Computed values

crystal  space group  system  functional  remark  result  measured
Co1 Hf1 Zn1  Cmcm  -  r²SCAN  -  volume 15 Å³/atom  -
C1 Ca1 O5 Te1  Pbca  -  r²SCAN  -  calculated least direct gap 4.49 eV  -
Sc3SiTe2  C2/m  -  HSE  -  calculated band gap 0.0 eV  -
chalcopyrite magnesium silicon diphosphide  -  start: r²SCAN  GW (G0W0 from r²SCAN)  -  calculated band gap 2.3 eV  band gap = 2.2 eV
ordered In0.25Al0.75Te  P63mc  -  r²SCAN  -  density 4.34 g/cm³; energy above competing phases 10 meV/atom; cohesive energy 3.25 eV/atom  -
Ni1 O2 Zn1  R-3m  -  r²SCAN+U  -  formation energy -1.4 eV/atom  -
double perovskite Sr2MnMoO6  P21/c  -  r²SCAN  -  shear modulus 62 GPa; Young's modulus 162 GPa  -
scandium orthoniobate  C2/c  -  r²SCAN  -  magnetic moment 0.0 μB/atom  -
Al1 Os1 Sc2  P4/mmm  -  r²SCAN  -  highest zone-centre line's slope with pressure 2.27 cm⁻¹ per GPa; highest zone-centre line's Grüneisen parameter 0.81; highest Raman-active line's slope with pressure 2.27 cm⁻¹ per GPa; least Grüneisen parameter of a zone-centre line above 50 cm⁻¹ 0.81; bulk modulus under hydrostatic pressure 115 GPa; highest vibration at Γ, without the longitudinal shift 320 cm⁻¹  -
Sm3WO6(BO3)  P63  -  HSE  4f levels left out  calculated least direct gap 4.94 eV; calculated band gap with spin-orbit coupling 4.84 eV  -
magnesium pyrovanadate  P-1  -  DD-RSH-CAM  -  calculated band gap 5.8 eV  -
ordered V5Ge1.5Si1.5  Fmm2  (151)-oriented surface  r²SCAN  -  surface energy 2.2 J/m2  -
Ag5 Pd6 Sn1  P2/m  -  r²SCAN  -  magnetic moment 0.0 μB/atom  -
KLaSiO4  Pnma  -  r²SCAN  -  electronic permittivity by r2SCAN 2.96  -
In2 Se5  C2/m  -  r²SCAN+rVV10  -  formation energy -0.4 eV/atom  -
ordered AlSb0.5As0.5  I-42d  Ge(As) center  the study of a defect (r²SCAN+rVV10, against HSE06's band edges)  -  defect's formation energy in mid-gap, under the growth that favours it 0.28 eV  -
Hf1 N6 Zr5  C2/m  -  r²SCAN, harmonic  -  lowest optical phonon at Γ (negative if imaginary) by r2SCAN 122 cm⁻¹; highest phonon at Γ without the LO shift by r2SCAN 503 cm⁻¹; lowest phonon among the waves that double the cell (negative if imaginary) by r2SCAN 104 cm⁻¹; most imaginary phonon (negative, or 0 if there is none) by r2SCAN 0 cm⁻¹; top of the phonon spectrum by r2SCAN 517 cm⁻¹; mean phonon frequency by r2SCAN 327 cm⁻¹  -
As1 Pd1 Se1  Pbcn  -  HSE06+D3  -  calculated band gap 1.1 eV  -
Ge1 In1 S3  P-31m  neutral V(S) center  HSE06+D3  -  change of the net moment by a vacancy 0.00 μB  -
magnesium sulphite  R-3  (11-20)-oriented surface  r²SCAN  -  ionization potential 6.6 eV  -
Cu1 Pt1 S2 Sb1  Pnma  (101)-oriented surface  r²SCAN+rVV10  -  surface energy 0.7 J/m2  -
C3 Cr2 Ta2  R-3m  (0001)-oriented surface, slab: large  the study of adsorption in BEEF-vdW (on RPBE's structures)  -  spread of the adsorption energy of O over BEEF-vdW's ensemble 0.46 eV  -
ordered In0.75Al0.25As  P-43m  (110)-oriented surface  r²SCAN+rVV10  -  surface energy 0.8 J/m2  -
Pb3O4  Pbam  -  r²SCAN  -  density 9.55 g/cm³; energy above competing phases 35 meV/atom; cohesive energy 3.96 eV/atom  Pb3O4 (minium, P42/mbc): density = 8.92 g/cm³; Pb3O4 (tetragonal, P42/mbc): cohesive energy = 3.3927 eV per atom (0 K)
Al1 Au4 Cu3  I4/mmm  (116)-oriented surface  r²SCAN  -  surface energy 1.2 J/m2  -
Sc2Fe3Ir  P63/mmc  -  r²SCAN  -  shear modulus 74 GPa; Young's modulus 186 GPa  -
Ag1 S2 Sc1  R3m  -  HSE  -  calculated band gap 2.2 eV  -
Ge2 N2 O1  Cmc21  (110)-oriented surface  r²SCAN  -  surface energy 1.5 J/m2  -
Ge1 Mo1 Zr1  Pnma  (210)-oriented surface  the study of adsorption in HSE06 (starting from r²SCAN's structures)  -  adsorption energy of CO by HSE06 -2.25 eV  -
Cl2 Cs4 Se1  I41/amd  -  DD-r²SCANH with spin-orbit coupling  -  calculated band gap 4.2 eV  -
lanthanum calcium oxoborate  Cm  -  an estimate of Eu²⁺'s light (r²SCAN+U ΔSCF and a learned potential's force constants)  -  estimated Stokes shift of Eu²⁺ 0.55 eV; estimated width of Eu²⁺'s emission band at 300 K 324 meV  -
L12 Pd3Au  Pm-3m  -  OFR2  -  magnetic moment 0.0 μB/atom  -